{"compound": "Ag₃TlZrS₄", "space_group": "P-43m", "system": "(001) in-plane biaxial strain of +1%, no out-of-plane cell relaxation", "method": "PBEsol", "computed smallest direct gap [eV]": 2.433}
{"compound": "Bi₆S₂Te₇", "space_group": "C2/m", "method": "PET-MAD-S 1.6+D3(BJ) (machine-learned potential)", "volume [Å³/atom]": 33.0}
{"compound": "BaNa₄Y₄", "space_group": "I4/mmm", "method": "PBEsol", "remark": "without LO-TO splitting", "highest zone-center phonon frequency [cm-1]": 154}
{"compound": "monoclinic As₂Te₃", "system": "+1% uniaxial strain parallel to [001]", "method": "PET-MAD-S 1.6+D3(BJ) (machine-learned potential)", "volume [Å³/atom]": 29.5, "lab value": "unstrained As2Te3 (C2/m): volume 28.45 Å³/atom (diffraction)"}
{"compound": "AuSnBi", "space_group": "P3m1", "method": "RPA@r²SCAN", "remark": "doubtful: it includes the strain energy of another functional's geometry", "formation energy [eV/atom]": 0.00}
{"compound": "Gd₂C", "space_group": "R-3m", "method": "PBEsol", "longitudinal speed of sound in a polycrystal [km/s]": 3.243, "transverse speed of sound in a polycrystal [km/s]": 1.743, "elastic Debye temperature [K]": 204.8}
{"compound": "C₆Br₆", "space_group": "P2₁/c", "system": "in the unit cell of C₆I₆", "method": "HSE06+D3", "computed band gap [eV]": 3.79}
{"compound": "ScSiO", "space_group": "R-3m", "method": "HSE06", "computed band gap [eV]": 0.79}
{"compound": "SrNiFeF₇", "space_group": "C2", "method": "PBE+U", "lattice constant a [Å]": 10.79, "lattice constant b [Å]": 9.908, "lattice constant c [Å]": 5.470, "β of the conventional cell [°]": 117.8}
{"compound": "CoPtPdCu", "space_group": "F-43m", "method": "r²SCAN", "remark": "doubtful", "density of states within about 0.2 eV of the Fermi level [states/eV per atom]": 0.680, "mean Fermi velocity [10⁵ m/s]": 3.270, "spin polarisation near the Fermi level [%]": -74.32}
{"compound": "BaSbAs₂", "space_group": "C2/m", "method": "r²SCAN+D3(BJ)", "computed band gap [eV]": 0.00}
{"compound": "ZnTe", "space_group": "P6422", "method": "SevenNet-l3i5 (machine-learned potential)", "volume [Å³/atom]": 26.6, "lab value": "ZnTe (F-43m): volume 28.22 Å³/atom (diffraction)"}
{"compound": "Cd2AlIn3Se8", "space_group": "R-3m", "method": "PBEsol", "formation energy [eV/atom]": -0.58}
{"compound": "Bi2S3", "space_group": "P31c", "method": "HSE06", "mean electron effective mass [m_e]": 0.25, "lab value": "Bi2S3 (Pnma): electron mass 0.76 m_e (polycrystal, 3.4e+19 carriers per cm³, 295 K)"}
{"compound": "C₆H₆N₂O₄S", "space_group": "Cc", "system": "applied [001]–[010] shear of +2.25%", "method": "rVV10", "remark": "doubtful: the cell isn't fully relaxed", "hole mass (harmonic mean over directions) [m_e]": 3.034, "energy relative to the unstrained cell [meV/atom]": 0.071, "shear stress [GPa]": 0.070}
{"compound": "palmierite-type Ba₃Nb₂O₈", "space_group": "R-3m", "system": "(0001) biaxial strain, ε = +0.5%", "method": "r²SCAN", "computed smallest direct gap [eV]": 5.364}
{"compound": "Mg₃NbAu₄", "space_group": "P4/mmm", "system": "(001) biaxial strain, ε = -1%", "method": "r²SCAN", "energy relative to the unstrained cell [meV/atom]": 1.144, "mean in-plane stress, positive in tension [GPa]": -1.072}
{"compound": "Hf₃Rh", "space_group": "Pm-3n", "method": "PET-OMat-S (machine-learned potential)", "lowest optical phonon at the zone centre (negative if imaginary) [cm⁻¹]": 46.20}
{"compound": "RbKCu₂F₆", "space_group": "I422", "system": "P = 4 GPa", "method": "MS0", "remark": "doubtful", "net magnetic moment [μB/atom]": 0.00}
{"compound": "C₄H₉NO₄Se", "space_group": "Pc", "system": "P = 2 GPa", "method": "r²SCAN+D3(BJ)", "hole mass (harmonic mean over directions) [m_e]": 1.679}
{"compound": "Li₂ZnBr₂I₂", "space_group": "P1", "method": "SG4", "hole mass (harmonic mean over directions) [m_e]": 1.075}
{"compound": "BaYCu₂Sn₂", "space_group": "P-3m1", "method": "PET-MAD-S 1.6 (machine-learned potential)", "shear modulus (Hill average) [GPa]": 31.59, "Young's modulus (Hill average) [GPa]": 79.25, "elastic constant C11 [GPa]": 115.9, "elastic constant C12 [GPa]": 24.97, "elastic constant C13 [GPa]": 38.32, "elastic constant C33 [GPa]": 63.07}
{"compound": "AlV3C2N2", "space_group": "P-6m2", "method": "PET-OMat-S (machine-learned potential)", "volume [Å³/atom]": 9.0}
{"compound": "double perovskite Ba₂MgMoO₆", "method": "WC", "remark": "doubtful: it includes the strain energy of another functional's geometry", "formation energy [eV/atom]": -2.84}